r2SCAN+rVV10 run on T2-MgAl2C2 finished: ΔHf = -0.2 eV/atom
r2SCAN+rVV10 run on CsIn3Br6 (space group Pnnm), (011) surface finished: surface energy σ = 0.2 J m⁻²
an optimally tuned hybrid (PBE-based) run on Cs2LiAlAs2 (space group Ibam) finished: tuned percentage of short-range HF exchange = 28.6 %, spatial spread of the Wannier orbital on which the hybrid functional is tuned = 4.10 Å²
DFT-r2SCAN run on LiMg2AlF8 (space group P-421m) finished: net magnetic moment μ = 0.0 μ_B/atom
DFT-r2SCAN run on Ag7Ga6Te13 (space group C2), (001) surface plane finished: adsorption energy of intact H2O (r²SCAN) = -0.42 eV
DFT-r2SCAN run on InAs3O9 (space group P21/c) finished: ΔHf = -1.4 eV/atom
DFT-r2SCAN run on MgHf12PbGe4C6 (space group P-6) finished: ΔHf = -0.8 eV/atom
HSE06+D3 run on hexagonal GaTe (space group P63/mmc) finished: theoretical Eg^dir = 1.46 eV, bandgap calculated with spin–orbit coupling (SOC) = 0.48 eV, density = 5.69 g/cm³, energy above the convex hull of competing phases = 7 meV atom⁻¹; vs measured: GaTe (P63/mmc): smallest direct gap 1.45 eV (film, optical transmission); GaTe (monoclinic, C2/m): density 5.44 g/cm³
r2SCAN+rVV10 run on GeSi4C5 (space group I-4), anion: C finished: hydrolysis energy (forming CH4) = -2.05 eV per H₂O
DFT-r2SCAN run on Zr3Au2N2 (space group R-3m), (0001) surface plane finished: surface energy σ = 1.0 J m⁻²
DFT-r2SCAN run on Zr3Pb2N2 (space group P-3m1) finished: theoretical energy gap = 0.0 eV
r2SCAN+rVV10 run on BeAl2GeAs4 (space group I-4), point defect H_i finished: H binding energy (one added atom) = -1.66 eV, effective volume of one added hydrogen atom = 11.1 Å3, net spin moment change of the simulation cell after inserting one hydrogen atom = 0.00 μB
DFT-r2SCAN run on Al3NbO4(PO4)2 (space group P2/c) finished: electron hopping activation energy Ea = 0.44 eV
r2SCAN+rVV10 run on KBaZnAlTe4 (space group I222) finished: average volume per atom = 31 Å^3/atom
r2SCAN+rVV10 run on Pd5Te8 (space group P-3m1) finished: theoretical energy gap = 0.0 eV; vs measured: Pd1.25Te2 (alloy): band gap 0 eV (a metal, no gap)
a learned potential, on slabs that it relaxed and DFT didn't run on LaGe (space group Cmcm) finished: area-weighted surface energy of the Wulff shape (MLIP-relaxed slabs, no DFT relaxation) = 1.01 J m⁻², percentage area of the dominant form in the equilibrium habit, from slabs optimised with a machine-learned interatomic potential and not DFT = 49 %, flatness of the Wulff polyhedron based on surface slabs relaxed only with a machine-learned force field = 1.01, elongation of the Wulff construction from slabs optimized with a machine learning interatomic potential but not with DFT = 1.22, ECS sphericity from MLFF-relaxed slabs without DFT relaxation = 0.91